With PET-OMAD-S (machine-learned potential), we obtain for SnSi2CGe2 in Imm2 a volume of 18.9 Å3/atom. With GGA-PBEsol, we obtain for GaAl7P2As6 in Imm2 a volume of 22.3 Å3/atom. Calculations on Sb4Se3Te3 in Cm with LDA yield a volume of 28.4 Å3/atom. Calculations on Al2LuLaO6 in I-42m with SevenNet-l3i5 (machine-learned potential) yield a volume of 10.6 Å3/atom. Calculations on ZrHfO4 in P21 with SevenNet-l3i5 (machine-learned potential) yield a volume of 11.5 Å3/atom. With GGA-PBEsol, we obtain for ferroelectric LiNbO3 in R3c a volume of 10.5 Å3/atom. In experiments on it, the volume is 10.63 Å³/atom (293 K, diffraction). Calculations on Pb5Se2Te3 in C2/m with SevenNet-0 (machine-learned potential) yield a volume of 33.3 Å3/atom. With GGA-PBEsol, we obtain for AlSc2N3 in I4/mmm a volume of 10.4 Å3/atom. Calculations on GaIn3As4 in Cm with MACE-MPA-0 (machine-learned potential) yield a volume of 28.3 Å3/atom. With GGA-PBEsol, we obtain for InNiCoZr2 in Cmmm a volume of 16.6 Å3/atom. Calculations on zinc-blende FeN with GGA-PBEsol yield a volume of 9.1 Å3/atom. In the lab, it shows a volume of 9.99 Å³/atom (diffraction). With GGA-PBEsol, we obtain for beta-Ge3N4 a volume of 12.4 Å3/atom. Calculations on In2PAs in Pmn21 with GGA-PBE yield a volume of 27.8 Å3/atom. Calculations on RuZrN2 in R-3m with PET-OMat-S+D3(BJ) (machine-learned potential) yield a volume of 10.4 Å3/atom. With PET-MAD-S 1.6+D3(BJ) (machine-learned potential), we obtain for Mo2SSe3 in P2/m a volume of 20.0 Å3/atom. With optB88-vdW, we obtain for TeSe in P4/mmm a volume of 28.8 Å3/atom.